Computed values

Compound & Space group & System & Method & Remark & Result & lab value \\
\hline
AgZnGaSe3 & Cm & - & AMSET without the carriers' screening of phonons (r2SCAN's bands fitted to HSE06's, with spin-orbit coupling) & - & μ_e (AMSET, 600 K) 210 cm² V⁻¹ s⁻¹; (S²σ)_max (n-type, T = 600 K, AMSET) 5.2 μW/(cm K²); S (AMSET, n_e = 10¹⁹ cm⁻³, T = 600 K) -150 μV K⁻¹; maximum n-type thermoelectric figure of merit at 600 K for an assumed κ_L 0.26; AMSET-calculated n-type mobility at 600 K along the axis with the second-highest mobility 199 cm² V⁻¹ s⁻¹; 1/τ_POP (electrons, pure crystal, 600 K) 54.9 per ps & - \\
ZnInGaSe4 & I-4 & - & r2SCAN+rVV10 & - & enthalpy of formation -0.7 eV/atom & - \\
PbTaSe2 & P-6m2 & - & r2SCAN, for the best-conducting or the mean polarisation & above a zero of ε1 at 1.45 eV that is too damped to count & energy ħω_pl of the lowest plasma resonance (highest-conductivity or mean polarisation) 17.94 eV & - \\
Ca2BeSi2O7 & P-421m & (001) surface & r2SCAN & - & γ_surf 1.3 J m⁻² & - \\
Er3Cu4Ge4 & Immm & - & r2SCAN & - & incompressibility 112 GPa & - \\
RuNbO4 & Cmmm & - & r2SCAN & - & enthalpy of formation -2.0 eV/atom & - \\
SnS2 & P42/nmc & - & r2SCAN+rVV10 & - & calculated direct gap E_g^dir 1.39 eV & SnS2 (P-3m1): smallest direct gap = 2.88 eV (optical measurement) \\
Fe3Zn4 & P63/m & - & r2SCAN & - & enthalpy of formation 0.0 eV/atom & - \\
Hg3BeS4 & I-42m & - & HSE06 & - & κ_L along a at room temperature (HSE06, BTE) 1.25 W/mK; BTE-calculated LTC along the b axis at room temperature using HSE06 1.25 W/mK; lattice thermal conductivity along the c axis at room temperature (BTE, HSE06) 1.08 W/mK; mean free path above which phonons carry half of the heat at room temperature (Boltzmann transport, HSE06) 62.3 nm; orientation-averaged phonon thermal conductivity at room temperature excluding phonon-isotope scattering (BTE with the HSE06 hybrid functional) 1.20 W/mK; fractional four-phonon scattering rate Γ_4/Γ_tot of heat-carrying phonons at room temperature from the HSE06 Boltzmann transport equation (BTE) 28.5 % & - \\
wurtzite ZnO & - & - & DD-r2SCANH with spin-orbit coupling & - & smallest vertical gap relative to the band gap E_g, both from DD-r2SCANH 0.00 eV & - \\
InTa3N4 & Pm-3m & wavelength: 633, thickness: 10 & PBEsol & - & yellowness (b*) 18; C* value in CIELAB colour space 18; fraction of incident solar radiation absorbed by a flat surface 17 %; T_vis (daylight, 10 nm thick film) 48 %; width of the photon-energy range with indefinite permittivity 0.00 eV; polarization contrast in reflectance at 633 nm 0 points & - \\
stannite Cu2ZnSiTe4 & - & temperature: 300 & Boltzmann equation in the hybrid HSE06 & - & direction-averaged lattice thermal conductivity κ_lat at room temperature from the HSE06 phonon BTE 7.23 W/mK; LTC in the most thermally resistive direction at room temperature from the phonon Boltzmann equation at the HSE06 level 6.10 W/mK; ratio of largest to smallest principal lattice thermal conductivity at room temperature from the phonon Boltzmann equation at the HSE06 level 1.28; phonon ⟨Γ/ω⟩ at room temperature (HSE06, BTE) 1.09 % & - \\
Er5BS4 & I4/m & - & r2SCAN & 4f moments left out & total magnetic moment per atom 0.0 μB per atom & - \\
BaY2O2 & I4/mmm & - & Meep, on r2SCAN & - & WGP extinction ratio at 365 nm 3.7 dB; wire-grid transmission for the passed polarisation at 365 nm 57 % & - \\
Ba2PdSn6 & Amm2 & - & r2SCAN & - & total magnetic moment per atom 0.0 μB per atom & - \\
beta-PtO2 & Pnnm & - & QSGW with the vertex & - & vertex-corrected QSGW band gap 1.88 eV; minimum vertical gap E_g,dir at the vertex-corrected QSGW level 1.99 eV & PtO2 (P-3m1): band gap = 1.8 eV (nanostructure, quoted from Jin et al.) \\
Nb2Co & I4/mcm & - & r2SCAN & - & enthalpy of formation -0.1 eV/atom & - \\
BiSc2O2 & I4/mmm & (103) surface & r2SCAN & - & work function 3.8 eV & - \\
Ge(TeO3)2 & P21/c & (011) surface & r2SCAN & - & ionization potential 6.7 eV & - \\
wadsleyite-type Mn2GeO4 & - & - & r2SCAN & - & modulus of rigidity (G) 60 GPa; Young's modulus 160 GPa & - \\
barylite-1O (BaBe2Si2O7) & - & - & r2SCAN & - & calculated direct gap E_g^dir 6.95 eV & - \\
Bi4As2S3 & P-3m1 & - & r2SCAN & - & r2SCAN λ_ep at a hole doping of 0.05 h⁺/atom 0.99; r2SCAN logarithmically averaged phonon energy ħω_log at a doping of 0.05 holes per atom 9.4 meV; r2SCAN-based critical temperature for superconductivity in anisotropic theory under p-type doping of 0.05 holes per atom 8.0 K; r2SCAN superconducting transition temperature at a doping of 0.05 holes per atom 7.3 K & - \\
Gd3InO6 & R-3 & - & HSE06, on the structure from r2SCAN, of the electrons alone, at long wavelengths & - & refractive index anisotropy (Δn) 0.026; optical refractive index 1.938 & - \\
RhNbO4(100) surface & I41md & - & r2SCAN & - & γ_surf 1.1 J m⁻² & - \\
carrollite (CuCo2S4) & - & - & r2SCAN & - & incompressibility 124 GPa & - \\
Co2FeGa & Fm-3m & (331) surface & r2SCAN & - & work function 4.4 eV & - \\
AgMg2AlS4 & Pmn21 & - & HSE06 & - & calculated bandgap energy 3.8 eV & - \\
ZrVGe & I4/mmm & - & r2SCAN & - & volumetric mass density 6.93 g/cm^3; ΔE vs. competing phases -88 meV atom⁻¹; D(E_F) 0.39 per eV per atom & - \\
PtSnSe & P213 & - & AMSET without the carriers' screening of phonons (r2SCAN's bands fitted to HSE06's, with spin-orbit coupling) & - & p-type Seebeck coefficient S (10¹⁹ cm⁻³, 600 K, AMSET) 410 μV K⁻¹; hole POP scattering rate at 600 K (undoped crystal) 31.9 per ps; relative contribution of polar optical phonons to hole scattering in the pure crystal at 600 K 87 %; hole conductivity σ_p from AMSET (10¹⁹ holes/cm³, 600 K) 193 S/cm & - \\
Sc2CuAl2 & C2/m & - & r2SCAN, with independent particles & - & thin-film extinction coefficient (k) at λ = 193 nm 2.51; film n at 193 nm 1.15 & - \\
CaHf4N6 & Cmcm & temperature: 300, grain: 20 & PBEsol & - & lattice thermal conductivity along the most conductive direction at room temperature from the Boltzmann transport equation with PBEsol 22.81 W/mK; orientation-averaged κ_ph at room temperature with all elements monoisotopic, from PBEsol Boltzmann transport 13.39 W/mK; four-phonon scattering fraction for heat-carrying phonons at room temperature (BTE, PBEsol) 5.1 %; thermal-conductivity-weighted median phonon mean free path Λ_50 at room temperature (Boltzmann transport, PBEsol) 32.7 nm; a-axis lattice thermal conductivity at room temperature (BTE, PBEsol) 22.81 W/mK; lattice thermal conductivity along the b axis at room temperature from the Boltzmann transport equation with PBEsol 10.17 W/mK & - \\
Bi2O2(C4O4) & C2/m & - & rev-vdW-DF2 & - & calculated bandgap energy 2.2 eV & - \\